| Formula | Symmetry | Case | Functional | Remark | Volume per atom [Å³ per atom] | experiment |
|---|---|---|---|---|---|---|
| D03 Fe3Ga | Fm-3m | at 5 GPa | SevenNet-0 (machine-learned potential) | - | 11.6 | Fe3Ga (Pm-3m) at ambient pressure: volume = 12.45 Å³/atom (diffraction) |
| ZB InP | - | +1.6% [001] uniaxial strain | GGA-PBEsol | - | 25.5 | unstrained InP (F-43m): volume = 25.27 Å³/atom (diffraction) |
| Ga$_5$P$_2$Bi$_3$ | #44 | under biaxial strain of -1.5% in the (100) plane | PET-OMAD-S (machine-learned potential) | - | 25.8 | - |
| K2SnO3 | Pnma | +4.5% biaxial strain in the (100) plane | MACE-MPA-0 (machine-learned potential) | - | 20.0 | unstrained K2SnO3 (Pnma): volume = 17.66 Å³/atom (diffraction) |
| MgLa$_2$GeO$_6$ | #123 | - | MACE-MPA-0 (machine-learned potential) | - | 11.9 | - |
| Pt$_2$Si | #139 | under biaxial strain of +2.4% in the (110) plane | vdW-DF | - | 17.2 | unstrained Pt2Si (I4/mmm): volume = 15.49 Å³/atom (diffraction) |
| MnP-type NiSi | - | under biaxial strain of -1% in the (001) plane | GFN1-xTB (tight binding) | doubtful: it relaxed to a cell whose proportions differ from the given one's by over 8% | 13.8 | unstrained NiSi (Pnma): volume = 12.09 Å³/atom (diffraction) |
| WMo3Se8 | P-6m2 | +0.5% biaxial strain in the (0001) plane | rev-vdW-DF2 | - | 20.7 | - |
| scheelite-type KTcO4 | I41/a | at 6 GPa | MACE-MPA-0 (machine-learned potential) | - | 15.3 | KTcO4 (I41/a) at ambient pressure: volume = 16.99 Å³/atom (diffraction) |
| MnFeAs | P4/nmm | +1% biaxial strain in the (001) plane | PET-OMat-S (machine-learned potential) | - | 13.8 | unstrained MnFeAs (P4/nmm): volume = 14.00 Å³/atom (diffraction) |
| Sr$_2$RuBiO$_6$ | #225 | - | PET-OMat-S (machine-learned potential) | not the ground state | 15.0 | - |
| Ti$_2$TaVSi$_8$ | #21 | - | PET-MAD-S 1.6 (machine-learned potential) | - | 13.6 | - |
| Ga$_2$AlAs$_3$ | #119 | under biaxial strain of +2% in the (001) plane | GFN1-xTB (tight binding) | - | 23.6 | - |
| RuNiAl$_2$ | #123 | under biaxial strain of +1.6% in the (001) plane | GGA-PBEsol | - | 12.9 | - |
| 3C-GaP | - | - | PBE+D3 | - | 20.9 | volume = 20.24 Å³/atom (diffraction) |
| ordered ZnS$_{0.5}$Se$_{0.5}$ | #115 | - | GGA-PBE | - | 21.8 | - |
| WMoSe2Te2 | P3m1 | -1.6% uniaxial strain along [1-100] | PBE+D3(BJ) | - | 21.7 | - |
| wurtzite InN | P63mc | - | r2SCAN+rVV10 | - | 15.5 | volume = 15.39 Å³/atom (diffraction) |
| Rb$_2$NaBiCl$_6$ | #123 | under biaxial strain of +1% in the (001) plane | LDA | - | 30.9 | - |
| InSc5N6 | R32 | - | PET-OMat-S (machine-learned potential) | - | 13.9 | - |
| ordered AlAs$_{0.875}$Sb$_{0.125}$ | #6 | under biaxial strain of +1% in the (001) plane | PET-OMat-S (machine-learned potential) | - | 24.6 | - |
| ordered Sc$_{0.5}$Ga$_{0.5}$N | #187 | - | PET-OMat-S (machine-learned potential) | - | 12.6 | - |
| SnSTe | #164 | - | optB88-vdW | - | 29.6 | - |
| Pb$_2$CGe | #115 | - | PET-OMAD-S (machine-learned potential) | - | 24.5 | - |
| P-AuBr | - | - | PET-OMat-S+D3(BJ) (machine-learned potential) | - | 27.2 | volume = 28.02 Å³/atom (diffraction) |
| Zr$_2$VRu$_3$Si$_3$ | #38 | under biaxial strain of -1.2% in the (001) plane | MACE-MPA-0 (machine-learned potential) | - | 15.1 | - |
| TaNbWC$_3$ | #156 | -0.75% [0001] uniaxial strain | GGA-PBEsol | - | 10.7 | - |
| gray As | - | - | GGA-PBEsol | - | 20.9 | volume = 21.52 Å³/atom (299 K, diffraction) |
| InSb-I | - | under biaxial strain of +3% in the (001) plane | GGA-PBEsol | - | 35.5 | unstrained InSb (F-43m): volume = 34.12 Å³/atom (diffraction) |
| InOBr | #59 | +3% [010] uniaxial strain | PET-OMat-S+D3(BJ) (machine-learned potential) | - | 21.8 | - |
| Ba$_3$TaTi$_2$O$_9$ | #123 | - | SevenNet-0 (machine-learned potential) | - | 13.6 | - |
| NaLiP$_2$Se$_4$ | #8 | - | PET-OMat-S (machine-learned potential) | - | 23.1 | - |